First-principles data

crystal; symmetry; system; method; calculated band gap [eV]; measured
Mn₂Ni₄ZnSi; R-3m; lattice parameters set to Mn₂Ni₄HgSi values; optB88-vdW; 0.00; -
cubic lithium antimonide; -; biaxially strained by +2.4% in the (111) plane; B3LYP; 1.58; unstrained Li3Sb (β, Fm-3m): band gap 1.25 eV
YIn2N3; P-3m1; -; HSE06; 1.74; -
cassiterite (tin dioxide); -; -; HSE06@PBE; 2.34; band gap 3.8 eV (rutile, powder, UV-vis-NIR diffuse reflectance)